Simulation summary

When trigonal GaSe₂Zn (P3m1) is calculated with r2SCAN+D4, the E_f is -0.67 eV atom⁻¹.
When Hg2InSe3I (P21) is calculated with DD-RSH-CAM with spin-orbit coupling, the theoretical E_g is 1.48 eV.
We ran r²SCAN on cubic AgS₂Sc (Fd3̄m) (remark: without LO-TO splitting) and found that its ω_max(Γ) is 306 cm^-1.
We ran r²SCAN on hexagonal AsNaZn (P6₃/mmc) and found that its highest Γ-point phonon frequency without LO–TO splitting is 257 cm^-1, its frequency ω of the phonon with the highest Raman intensity is 257 cm^-1, its Raman scattering efficiency of the strongest peak above 50 cm⁻¹ is 3480.9 10⁻⁹ per cm and steradian, its Raman efficiency summed over all non-longitudinal modes above 50 cm⁻¹ is 3481.5 10⁻⁹ per cm and steradian and its contribution of the strongest Raman mode to the total peak area above 50 cm⁻¹ (without longitudinal optical modes) is 100 %.
We ran r²SCAN on orthorhombic tin difluoride and found that its mass density is 4.75 g cm⁻³ and its atomisation energy per atom is 4.07 eV atom⁻¹. Experiment gives SnF2 (C2/c) a density of 4.85 g/cm³ (293 K) and a cohesive energy of 3.81 eV per atom (heats of formation).
We ran r2SCAN+rVV10 on cubic AsAuGe (P2₁3) and found that its theoretical E_g is 0.00 eV.
We ran HSE on monoclinic AlO₄W (C2/m) and found that its average volume per atom is 9.8 Å³/atom. Measurements on it find a volume of 9.78 Å³/atom (diffraction).
When monoclinic Li₂O₁₃Si₆ (Cc) is calculated with a learned potential, on a structure that the potential relaxed and DFT didn't, the volume of the MLFF-optimized structure without DFT optimization is 13.60 Å³/atom, the energy of formation ΔE_f from a machine-learned interatomic potential at the geometry optimized with that potential rather than DFT is -3.075 eV atom⁻¹ and the energy relative to competing phases from a machine-learning potential, on a geometry optimized with the potential but not with DFT is 26 meV per atom.
When tetragonal Au₂Cd₉Ti₂ (I4/mmm) is calculated with r2SCAN+rVV10, the average volume per atom is 19.8 Å³/atom.
We ran GGA-PBEsol on CaAu (Pm-3m) (wavelength: 633, thickness: 10) and found that its b* is -9, its C* (CIE L*C*h) is 9, its integrated solar absorptance A_sol of an optically flat surface is 32 %, its visible light transmittance of a film 10 nm thick is 46 %, its width of the hyperbolic energy window is 0.00 eV and its absolute reflectance anisotropy between polarizations at 633 nm is 0 points.
We ran r2SCAN+rVV10 on orthorhombic BrHOZn (Pna2₁) and found that its average volume per atom is 17.1 Å³/atom.
When trigonal Ba₃H₄S₅ (P3̄m1) is calculated with HSE06+D3, the average volume per atom is 25.3 Å³/atom.
When Rh4ZnB3 (Pmmm) is calculated with r²SCAN, the rms electron velocity at the Fermi level is 6.01 10⁵ m/s.
We ran r²SCAN on rhombohedral Ba₂FGe₂H (R3m) and found that its E_f is -1.47 eV atom⁻¹.
When LiBeBr3 (P42/mnm) is calculated with r2SCAN+rVV10, the mass density is 3.30 g cm⁻³, the energy relative to the most stable decomposition products is 16 meV per atom and the atomisation energy per atom is 3.36 eV atom⁻¹.
When hexagonal ordered Na₀.₅Li₀.₅O (P6₃/mmc) (gap: G0W0) is calculated with the Bethe-Salpeter equation (on r2SCAN's bands), the BSE-calculated electron–hole binding energy of the lowest-lying spin-singlet exciton is 2.024 eV, the energy offset ΔE of the lowest optically bright exciton from the lowest singlet state is 0.000 meV, the splitting between the lowest singlet and the first non-dark singlet is 0.000 meV, the first bright exciton's total oscillator strength is 0.15 per nm³, the first bright exciton's oscillator strength in its most strongly absorbed polarisation is 0.2 per nm³ and the exciton singlet–triplet splitting is 1064.1 meV.